- MnWP2 [P-6m2, #187], external pressure of 3 GPa: DFT-LDA calculated electronic band gap 0.00 eV
- InGa2AlO6 [R3, #146], 100% unlike-species pairs, R3 ordering: GGA-PBE calculated electronic band gap 2.63 eV
- marcasite-type OsP2, +1.6% axial strain in the [010] direction: GW (G₀W₀@PBE) calculated electronic band gap 0.92 eV [experimental value: unstrained OsP2 (Pnnm): optical gap = 1.2 eV (ceramic, 298 K, diffuse reflectance)]
- W3MoSe8 [Pmm2]: GGA-PBE calculated electronic band gap 0.82 eV
- spinel CdIn2O4 [Fd-3m], +2.25% biaxial strain in the (110) plane: RPBE calculated electronic band gap 0.86 eV
- ordered In0.5Al0.5N [P-6m2, #187], external pressure of 16 GPa: DFT-LDA calculated electronic band gap 0.99 eV [experimental value: In0.5Al0.5N (alloy, wurtzite, P63mc): optical gap = 2.56 eV (film, sputtered on sapphire, degenerate n-type 10^20-10^21 cm-3, Burstein-Moss shifted)]
- Cs2NaLaCl6 [P4/mmm], at 8 GPa: r²SCAN calculated electronic band gap 4.28 eV
- Pb2WO5 [C2/m, #12]: DFT-LDA calculated electronic band gap 2.84 eV [experimental value: band gap = 3.9 eV (powder, UV/Vis reflectance absorption edge)]